First-principles data

Experimentally, Au (Fm-3m) has a bulk modulus of 167 GPa.
Task: estimate the PBE result for face-centered cubic Au.
Answer: bulk modulus B 141 GPa

Q: What does LDA give for InGaAs2 (Cm)?
A: The bulk modulus B is 65 GPa.

Task: estimate the PET-MAD-S 1.6 (machine-learned potential) result for tetragonal InGaN2 (P4/mmm, #123).
Answer: bulk modulus B 215 GPa

Task: estimate the r2SCAN result for monoclinic ScInSi2O7 (C2, #5).
Answer: bulk modulus B 171 GPa

Measurements on GaN (hexagonal, P63mc) find a bulk modulus of 188 GPa.
Task: estimate the RPBE+D3 result for cubic GaN.
Answer: bulk modulus B 180 GPa

Task: estimate the RPBE result for zinc blende SiGe (F-43m, #216).
Answer: bulk modulus B 70 GPa

When BaO (Fm-3m) is measured, the bulk modulus is 66.2 GPa (halite, 298 K, isothermal, K' fixed at 5.7).
Q: What does PET-MAD-S 1.6 (machine-learned potential) give for rock-salt BaO (Fm-3m)?
A: The bulk modulus B is 74 GPa.

Task: estimate the PET-OMat-S (machine-learned potential) result for monoclinic MgYGaSnN4 (Pm, #6).
Answer: bulk modulus B 118 GPa

Task: estimate the PBEsol result for tetragonal InGaSe2 (P4/mmm, #123).
Answer: bulk modulus B 62 GPa

Q: What does CHGNet 0.3.0 (machine-learned potential) give for orthorhombic Mg2CrSeO8 (Amm2, #38)?
A: The bulk modulus B is 50 GPa.

Q: What does GFN1-xTB (tight binding) give for hexagonal B6N5P (P-6m2, #187)?
A: The bulk modulus B is 119 GPa.

In experiments on CoAl (Pm-3m), the bulk modulus is 162 GPa.
Task: estimate the r2SCAN result for B2 CoAl.
Answer: bulk modulus B 200 GPa

Q: What does PET-OMat-S (machine-learned potential) give for tetragonal Rb2AuInI6 (P4/mmm, #123)?
A: The bulk modulus B is 19 GPa.

As measured, Pt (Fm-3m) has a bulk modulus of 280.1 GPa (single crystal, adiabatic).
Task: estimate the PBE result for cubic Pt (Fm-3m, #225).
Answer: bulk modulus B 249 GPa

Task: estimate the MACE-MPA-0 (machine-learned potential) result for L12 TaRh3.
Answer: bulk modulus B 283 GPa

Task: estimate the PBE+D3(BJ) result for hexagonal YTeCl (P63mc, #186).
Answer: bulk modulus B 21 GPa